Calculated properties

compound	space group	case	theory	remark	result	expt.
ordered Ti0.5Zr0.5Si	C2/m, No. 12	-	MS-B86bl	-	calculated energy band gap 0.0 eV	-
Ca3Li2P4Zn2	P-3m1, No. 164	-	r2SCAN meta-GGA	-	formation enthalpy -1.0 eV atom⁻¹	-
BaGa2Pt2Sr	P-3m1, No. 164	-	GGA-PBEsol	-	intrinsic resistivity at 300 K 23 uOhm cm	-
calcium trisulfide	Aea2, No. 41	-	HSE06 hybrid DFT	-	calculated energy band gap 2.0 eV	-
Al3AsSb2	P3m1, No. 156	-2.4% biaxial strain in the (0001) plane	HSE06 hybrid DFT	-	calculated energy band gap 1.2 eV	-
Hf3N	P6322	-	GGA-PBEsol	-	lowest zone-center optical phonon frequency (negative if imaginary) 83.12 1/cm	-
GeSSc	P4/nmm, No. 129	-	PET-MAD-S 1.6 (machine-learned potential)	-	lowest zone-center optical phonon frequency (negative if imaginary) 66.70 1/cm	-
Na2Li2SnO4	C2/m	-	HSE06 hybrid DFT	-	CBM effective mass 0.41 m₀	-
Ca2NiPdZn	Imm2, No. 44	at 20 GPa	PET-MAD-S 1.6 (machine-learned potential)	-	lowest zone-center optical phonon frequency (negative if imaginary) 118.2 1/cm	-
Al3O7Ta	C2221, No. 20	-	GGA-PBEsol	-	mean atomic volume 10 Å^3/atom	-
potassium aurate	Cmcm, No. 63	-	PET-OMat-S (machine-learned potential)	-	mean atomic volume 21 Å^3/atom	KAuO2 (Pmmm): volume = 15.75 Å³/atom (diffraction)
Ba2CdF6	P-3m1	-	GGA-PBEsol	-	elastic stiffness c33 125.9 GPa; elastic stiffness c44 35.92 GPa; Hill-averaged Poisson ratio 0.320; isotropic aggregate V_P 4.279 km/s; transverse sound velocity v_t of the polycrystalline aggregate 2.201 km/s; Debye characteristic temperature from elastic data 293.6 K	-
ZrGeO4	I41/a	+1.5% biaxial strain in the (001) plane	GGA-PBEsol	-	calculated minimum direct band gap 3.759 eV	-
F6RaSn	R-3, No. 148	at 12 GPa	SOGGA11-X	-	calculated minimum direct band gap 10.21 eV	-
Ag2AuNb	I4/mmm, No. 139	-	r2SCAN meta-GGA	without LO-TO splitting	highest phonon wavenumber at q = 0 (without LO–TO splitting) 199 1/cm	-
wurtzite-derived zinc silicon nitride	-	+0.5% biaxial strain in the (001) plane	HSE06 hybrid DFT	-	calculated energy band gap 4.8 eV	-
F5K2NaRb2	C2/m, No. 12	-	GGA-PBEsol	-	CBM effective mass 0.51 m₀	-
MoPt2S6	C2/m, No. 12	-	r²SCAN+rVV10	-	net magnetic moment μ 0.2 Bohr magnetons per atom	-
Ge2O3	P21/c, No. 14	-	r2SCAN meta-GGA	-	directional harmonic mean hole mass ⟨1/m_h*⟩⁻¹ 1.723 m₀	-
AlPtTi	P63/mmc, No. 194	-	GGA-PBEsol	-	lowest zone-center optical phonon frequency (negative if imaginary) 74.47 1/cm	-
bismuth tantalate	Cmc21, No. 36	-	GGA-PBEsol	-	lowest zone-center optical phonon frequency (negative if imaginary) 24.85 1/cm; average electronic part of the relative permittivity 6.108; directionally averaged long-wavelength refractive index 2.471	-
wurtzite aluminum antimonide	-	-0.75% biaxial strain in the (0001) plane	r2SCAN meta-GGA	-	E(ε) − E(0) 1.333 meV per atom; mean in-plane normal stress in the tension-positive convention -0.987 GPa	-
As4Ga7P3	R3m, No. 160	-	GGA-PBEsol	-	lowest zone-center optical phonon frequency (negative if imaginary) 37.30 1/cm	-
AlF4Ga3O4	P-6m2, No. 187	-	HSE06 hybrid DFT	-	formation enthalpy -2.5 eV atom⁻¹	-
Ba3SSe2	C2/c, No. 15	on the lattice of Pb3SSe2	HSE06 hybrid DFT	-	calculated minimum direct band gap 2.323 eV	-
AsS3Sb	Pmn21, No. 31	-	PET-OMAD-S+D3(BJ) (machine-learned potential)	-	lowest zone-center optical phonon frequency (negative if imaginary) 17.62 1/cm	-
Co2Sn3Pb	Fmm2	-	HSE06 hybrid DFT	-	lowest zone-center optical phonon frequency (negative if imaginary) 89.23 1/cm	-
Hf3S4Se2	P3m1, No. 156	-	SOGGA11	doubtful: it includes the strain energy of another functional's geometry	formation enthalpy -1.5 eV atom⁻¹	-
Au2CaMg	P4/mmm, No. 123	+1.2% shear strain between [100] and [001]	vdW-DF	without LO-TO splitting	highest phonon wavenumber at q = 0 (without LO–TO splitting) 224 1/cm	-
AuLiTlY	F-43m, No. 216	-	TASK	doubtful: the gap is so narrow that the bands may be inverted	directional harmonic mean hole mass ⟨1/m_h*⟩⁻¹ 0.198 m₀	-
ordered MoGe0.5Si1.5	C2, No. 5	on the lattice of Ti2GeSi3	GGA-PBEsol	-	mean density of states in a window of roughly ±0.2 eV centred on E_F 0.135 states/eV per atom	-
GaIn2N4Sc	C2/m, No. 12	+3% biaxial strain in the (010) plane, other dimensions held	r2SCAN meta-GGA	-	average distance from each atom to its closest neighbor 2.238 Å; shortest Ga–X distance (X in the first shell) 2.186 Å; maximum first-shell Ga–neighbour separation r_max 2.337 Å	-